Calculated properties

With PBE0@PBE, we obtain for WO3 (Pm-3m) (-1.5% uniaxial strain along [111]) a calculated Eg (direct) of 3.717 eV. As measured, unstrained WO3 (P21/c) has a smallest direct gap of 3.5 eV (direct optical gap, photoelectrochemical).
With GLLB-SC, we obtain for PbSnF2Cl2 (P4mm) a calculated Eg (direct) of 5.068 eV.
Calculations on WMo₃Se₆Te₂ (P3m1) (+2% uniaxial strain along [1-100]) with HSE06@PBE yield a calculated Eg (direct) of 1.505 eV.
With GW (G0W0 from PBE), we obtain for wurtzite BeO (P63mc) (+3.6% biaxial strain in the (0001) plane) a calculated Eg (direct) of 9.345 eV. Measurements on unstrained BeO (P63mc) find a band gap of 10.5 eV.
With SCAN, we obtain for ordered Cd₀.₂Mg₀.₈O (I4̄m2) (-1.6% biaxial strain in the (001) plane) a calculated Eg (direct) of 2.285 eV.
With HSE06@PBE, we obtain for ordered Ga₀.₅Al₀.₅N (P3m1) (-1.5% uniaxial strain along [1-100], other dimensions held) a calculated Eg (direct) of 4.263 eV.
With GW (G0W0 from PBE), we obtain for Hf₂ZrTiSe₈ (I4̄2m) a calculated Eg (direct) of 1.082 eV.
With DFT (PBEsol), we obtain for AlN (+0.5% uniaxial strain along [0001]) a calculated Eg (direct) of 4.118 eV. In the lab, unstrained AlN (2H, P63mc) shows a band gap of 6.2 eV (300 K).
With PBEsol+D3(BJ), we obtain for In3GaP4 (R3m) (-2.4% biaxial strain in the (0001) plane) a calculated Eg (direct) of 0.748 eV. Measurements on In0.75Ga0.25P (P63mc) find a band gap of 1.6 eV (nanostructure, 10 K, photoluminescence assigned to band-to-band emission).
Calculations on h-BN (-1.5% uniaxial strain along [1-100]) with DFT (LDA) yield a calculated Eg (direct) of 3.398 eV. When BN (hexagonal (h-BN), P63/mmc) is measured, the smallest direct gap is 6.4 eV (film, 300 K, photocurrent spectroscopy).
Calculations on ordered Cd₀.₂₅Zn₀.₇₅O (P3m1) (+3% uniaxial strain along [0001]) with HSE06@PBE yield a calculated Eg (direct) of 1.645 eV. As measured, Cd0.25Zn0.75O (alloy, P63mc) has a band gap of 2.46 eV (film, near-band-edge luminescence).
With HSE03, we obtain for GeBi₂Te₄ (R3m) (remark: doubtful: the step to a band edge, which was taken from another method's bands, may not hold here) a calculated Eg (direct) of 0.363 eV. When GeBi2Te4 (R-3m) is measured, the band gap is 0.18 eV.
Calculations on a freestanding sheet of BiSbSeTe₂ with DFT (r2SCAN) yield a calculated Eg (direct) of 1.156 eV.
Calculations on ordered Ge₀.₅Si₂.₅N₄ (Pm) (-2.4% biaxial strain in the (100) plane) with GFN1-xTB (tight binding) yield a calculated Eg (direct) of 4.279 eV.
With HSEsol, we obtain for SbGaN₂ (P3m1) a calculated Eg (direct) of 0.923 eV.
Calculations on Li₂PdH₄ (I4/mmm) (+3% biaxial strain in the (001) plane, other dimensions held) with DFT (PBEsol) yield a calculated Eg (direct) of 1.976 eV.
With B3LYP, we obtain for ordered Sc₀.₅Al₀.₅N (P4/mmm) (-2% uniaxial strain along [100]) a calculated Eg (direct) of 2.158 eV.
With HSEsol, we obtain for Sb2TeSe (P3m1) (-1% biaxial strain in the (0001) plane) (remark: doubtful: the step to a band edge, which was taken from another method's bands, may not hold here) a calculated Eg (direct) of 0.248 eV.
Calculations on demicheleite-(Cl) (BiSCl) (Pnma) (-4.5% uniaxial strain along [010], other dimensions held) with HSE06@PBE yield a calculated Eg (direct) of 2.619 eV. In the lab, unstrained BiSCl (SbSI type, Pnma) shows a band gap of 1.89 eV.
Calculations on Zn₃Bi₂S₂Cl₈ (C2/m) with HSE06@PBE (remark: doubtful: the step to a band edge, which was taken from another method's bands, may not hold here) yield a calculated Eg (direct) of 3.787 eV.
Calculations on SnGe₂SiS₅ (Cm) with HSE06@PBE yield a calculated Eg (direct) of 1.701 eV.
With r²SCAN+D3(BJ), we obtain for Ca₃PAs (Pmm2) a calculated Eg (direct) of 1.738 eV.
With DFT (PBE), we obtain for alpha-CsCl (+1.5% biaxial strain in the (001) plane) a calculated Eg (direct) of 4.850 eV. As measured, unstrained CsCl (Pm-3m) has a band gap of 8.2 eV.
Calculations on KNbCl6 (F-43m) with WC yield a calculated Eg (direct) of 2.035 eV.